Simulation summary

Compound & Space group & Case & Functional & Remark & Cell volume per atom [Å³ per atom] & observed \\
\hline
Ba$_2$O$_6$PbZr & P4/mmm & -0.5% equibiaxial strain in (110) & GGA-PBE & - & 15.5 & - \\
FeSi-type GeRu & - & - & BLYP & - & 15.8 & - \\
monoclinic CoSb2 & P21/c & -0.5% uniaxial strain along [100] & GGA-PBE & - & 20.4 & - \\
BrNi$_3$PSb$_2$ & C2 & uniaxial [100] strain of +2.25% & GGA-PBEsol & - & 17.3 & - \\
Se$_3$SnSr & P6$_3$mc & - & r2SCAN+rVV10 & - & 29.1 & - \\
AsAuNSb & R3m & under 3 GPa pressure & DFT-LDA & - & 19.8 & - \\
MoPb2 & P6422 & -2.25% uniaxial strain along [1-100] & DFT-LDA & - & 21.2 & - \\
MoN$_2$Nb & P$\bar{3}$m1 & - & PET-OMat-S (machine-learned potential) & - & 10.6 & - \\
AlAs$_3$Ga$_3$P & Cm & - & GFN1-xTB (tight binding) & - & 23.0 & - \\
ordered CdSe$_{0.5}$Te$_{0.5}$ & P3m1 & - & rSCAN & - & 31.8 & - \\
BeMg$_2$Te$_4$Zn & R3m & - & GGA-PBE & - & 30.2 & - \\
AlBN$_2$ & Pmc2$_1$ & uniaxial [100] strain of +1% & r²SCAN & - & 8.1 & - \\
famatinite-type AsCu$_3$Se$_4$ & - & - & GGA-PBE & - & 22.2 & - \\
TiCoAl2 & R3m & - & PET-OMat-S (machine-learned potential) & - & 14.7 & - \\
ordered Zr$_{0.5}$Ti$_{0.5}$Si & Pmc2$_1$ & - & r²SCAN & - & 16.3 & - \\
1T-Se$_2$Sn & - & - & r2SCAN+rVV10 & - & 26.4 & volume = 25.73 Å³/atom (diffraction) \\
ordered HfS$_{0.25}$Se$_{1.75}$ & P3m1 & +1% equibiaxial strain in (0001) & rev-vdW-DF2 & - & 25.2 & - \\
Cd$_3$S$_2$Se$_3$TeZn$_3$ & P31m & - & GGA-PBE & - & 26.3 & - \\
Co$_7$Rh$_3$ & P3m1 & +1% equibiaxial strain in (0001) & GGA-PBEsol & - & 11.7 & - \\
Ag2Se & P212121 & +0.75% biaxial strain in the (001) plane & DFT-LDA & doubtful: it relaxed to a cell whose proportions differ from the given one's by over 8% & 18.8 & unstrained Ag2Se (P212121): volume = 19.86 Å³/atom (290 K, diffraction) \\
CrNdO$_6$S & P$\bar{3}$1c & - & PBE+U & - & 11.7 & - \\
CoNiSi4 & P4/mmm & - & GGA-PBE & - & 13.0 & - \\
CdFeOS & R3m & - & GGA-PBEsol & - & 13.9 & - \\
Hg$_2$Te$_3$Zn & Imm2 & uniaxial [010] strain of +3% & DFT-LDA & - & 31.9 & - \\
SbScSe$_2$Te & R3m & uniaxial [1$\bar{1}$00] strain of +0.75% & MACE-MPA-0+D3(BJ) (machine-learned potential) & - & 26.3 & - \\
calcite-type FeBO3 & R-3c & -0.8% uniaxial strain along [0001] & r²SCAN & not the ground state & 9.0 & unstrained FeBO3 (R-3c): volume = 8.95 Å³/atom (diffraction) \\
ordered In$_{0.75}$Ga$_{0.25}$Se & I$\bar{4}$2m & - & PET-OMat-S (machine-learned potential) & - & 27.9 & - \\
ordered GeS$_{0.75}$Se$_{1.25}$ & C2 & -2% equibiaxial strain in (001) & DFT-LDA & - & 23.4 & - \\
Th2Fe17 & R-3m & - & MACE-MPA-0 (machine-learned potential) & - & 13.9 & volume = 13.95 Å³/atom (diffraction) \\
Hf3N4 & Fd-3m & - & PET-OMat-S (machine-learned potential) & - & 13.3 & Hf3N4 (I-43d): volume = 10.75 Å³/atom (diffraction) \\
A15 GaV$_3$ & Pm$\bar{3}$n & - & PET-OMat-S (machine-learned potential) & - & 13.7 & - \\
AgMgNiY$_2$ & Cmmm & +1.5% equibiaxial strain in (100) & PET-OMat-S (machine-learned potential) & - & 22.8 & - \\